compound, symmetry, case, theory, remark, result, measured
WVBC, Pmn2₁, 1/1 superlattice, SCAN, -, theoretical band-gap energy 0.0 eV, -
Nd2O3, P-3m1, -, DFT-HSE06, doubtful, theoretical band-gap energy 4.6 eV, "band gap 4.7 eV (single crystal, optical absorption edge)"
Lu2NbVCo8, P-4m2, 1 + 1 superlattice, DFT (LDA), -, magnetization M 0.0 μB/atom, -
Au₂W₃Ta₃, R32, 1/1 superlattice, HISS, -, average DOS within approximately ±0.4 eV of the Fermi level 0.738 states/eV per atom, -
AlInSe2, Pmmn, 2 + 2 superlattice, DFT-r2SCAN, -, formation enthalpy -0.7 eV atom⁻¹, -
Al₅Co₆Ge, Cmmm, -, DFT-r2SCAN, -, magnetization M 0.2 μB/atom, -
InNi₂Cu₂Sb, Imm2, 1/1 superlattice, DFT-r2SCAN, -, mean nearest-neighbour (NN) distance of nickel for a coordination number of 6 2.505 Å, -
Fe₂Mn₂NbTa, Imm2, 1/1 superlattice, PET-OMat-S (machine-learned potential), -, average volume per atom 13 Å3/atom, -